Computed values

DFT (r2SCAN) gives TcSc2 in I4/mmm a heat of formation of -0.2 eV/atom.
DFT (r2SCAN) gives Cu4NiMgH4 in Cmmm an average volume per atom of 8 A^3/atom.
DFT (r2SCAN) predicts that KIn2P2 in P2/m has an average volume per atom of 28 A^3/atom.
DFT (r2SCAN) predicts that KWSbO6 in Imma has a heat of formation of -2.1 eV/atom.
DFT (r2SCAN) gives Pb2NaSbTe4 in C2/m an optical dielectric constant of 20.66, a frequency of the softest optical mode at the Brillouin-zone center of 4 cm⁻¹, a max. Gamma-point phonon frequency (incl. LO/TO splitting) of 155 cm⁻¹, an average Sb BEC of 7.58 e and a maximum refractive index n over all polarization directions of 4.97.
DFT (r2SCAN) gives CaCs3F5 in Immm a low-frequency dielectric constant of 10.
GW (G0W0 from r2SCAN) gives SrLiSb in Pnma (start: r²SCAN) a computed VBM–CBM gap of 1.6 eV.
DFT (r2SCAN) predicts that Mg11Sr4Li5P4 in P4/nmm has a magnetic moment per atom of 0.0 μB per atom.
HSE06, on the structure from r2SCAN, of the electrons alone, at long wavelengths gives tuite (Ca3P2O8) an index of refraction calculated with HSE06 of 1.711 and a Δn (HSE06) of 0.021. In experiments on it, the refractive index is 1.706 (at 589 nm, along c, immersion method). In experiments on Ca3P2O8 (α, P21/c), the size of the birefringence is 0.003.
r2SCAN's bands fitted to HSE06's (with spin-orbit coupling) predicts that YHTe in P-6m2 (temperature: 300, bands: hse06, carriers: electrons, doping: 19) has a band-gap energy of the bands employed, from HSE06 with spin-orbit coupling (SOC) of 2.11 eV.
r2SCAN+rVV10 predicts that NaLiZnBr4 in Pc has an average volume per atom of 30 A^3/atom.
DFT (r2SCAN) gives Ti3Ag3O in P4/mmm an average volume per atom of 15 A^3/atom.